GaAlAs2 (P3m1) by GGA-PBEsol -> direction-averaged hole mass mh (harmonic mean) 0.162 m₀
orthorhombic YSc2InN4 (#25), +2% (001) biaxial strain by rSCAN -> calculated minimum vertical band gap 1.115 eV
pyrophanite (MnTiO3), lattice parameters set to ZnTiO3 values by mBJ -> net magnetization 1.0 Bohr magnetons per atom
tetragonal MgVOs2C4 (#99) by GGA-PBE -> E_form 0.6 eV atom⁻¹
In6AlAs7 (Cm) by r²SCAN -> shortest center-to-vertex distance in the In coordination polyhedron 2.629 Å, distance from indium to the furthest atom in its first coordination sphere 2.656 Å
orthorhombic TaWRu2 (#47), under 15 GPa pressure by PET-OMat-S (machine-learned potential) -> V/N 15 Å³/atom
hexagonal SiC (#194) by GGA-PBEsol -> mean density of states in a window of roughly ±0.2 eV centred on EF 0.121 states/eV per atom
trigonal BaNa2S2 (#164) by GGA-PBEsol -> electron effective mass m* 0.29 m₀
monoclinic Bi4Sb2Te9 (#12) by B3LYP -> calculated band gap 0.7 eV
rhombohedral CdSnO3 (#155), ε_biax = +1.6% in the (11-20) plane, all other strains zero by GGA-PBEsol -> average nearest-neighbor distance 2.130 Å, shortest center-to-vertex distance in the Sn coordination polyhedron 2.082 Å, distance from tin to the furthest atom in its first coordination sphere 2.151 Å
rhombohedral Mg2GeSiO6 (#146), 100% unlike-species pairs, R3 ordering by r²SCAN (remark: doubtful: it includes the strain energy of another functional's geometry) -> energy per atom referenced to the R3-ordered phase with 25% unlike pairs 87.50 meV per atom
Cs6OBr4 (R-3c), +0.8% biaxial strain in the (0001) plane by PET-OMAD-S (machine-learned potential) -> strain energy per atom 0.351 meV per atom, mean biaxial stress (tension positive) 0.166 GPa
rhombohedral As2Te2S (#160) by rev-vdW-DF2 -> V/N 25 Å³/atom
hexagonal Fe3N (#182) by GGA-PBE -> mean density of states in a window of roughly ±0.2 eV centred on EF 0.771 states/eV per atom, spin polarisation near the Fermi level -47.72 %, largest atomic spin magnetic moment 2.101 Bohr magnetons [experiment: ordered moment 2.2 μB (powder, for Fe, 4.2 K, time-of-flight neutron diffraction)]
rhombohedral BaSc2SnO6 (#155) by PBE+U+D3(BJ)-ATM -> lowest q = 0 optical phonon frequency ν_opt (minus sign if imaginary) -168.7 cm^-1
Ti2ZrSe6, 2D sheet by GGA-PBEsol -> average nearest-neighbor distance 2.549 Å, thickness d from the bottommost to the topmost atom 3.210 Å, length of lattice vector a 3.563 Å, unit-cell parameter b 18.46 Å, mean bond length between the Ti site and its 6 nearest neighbours 2.549 Å
tetragonal BaNi2Ge2 (#139) by PET-OMat-S (machine-learned potential) -> E_form -0.5 eV atom⁻¹
monoclinic Ta2TiVSi4 (#10) by GGA-PBEsol -> density 7.497 g/cm³, average nearest-neighbor distance 2.483 Å, length of lattice vector a 6.119 Å, unit-cell parameter b 3.558 Å, c lattice constant 6.185 Å, angle between the a and c axes of the conventional cell 109.5 degrees
cubic Te (#221), shear strain of +3.38% between the [100] and [001] directions by revPBE -> mean density of states in a window of roughly ±0.2 eV centred on EF 0.541 states/eV per atom, mean Fermi speed 16.09 10⁵ m/s
rock-salt YSb (Fm-3m), at 4.5 GPa by GGA-PBE -> mean density of states in a window of roughly ±0.2 eV centred on EF 0.145 states/eV per atom
monoclinic In4AlGaSe3S3 (#8) by PBE+D3(BJ) -> electron effective mass m* 0.26 m₀
orthorhombic Ga2ZrWO8 (#38) by HSE -> calculated band gap 4.9 eV
orthorhombic Ca3La3Sn2 (#47) by PET-MAD-S 1.6 (machine-learned potential) (remark: without LO-TO splitting) -> highest-frequency Γ mode without LO–TO splitting 200 cm^-1
Si4GeSn3 (Cmm2), +0.8% biaxial strain in the (001) plane by r²SCAN -> V/N 26 Å³/atom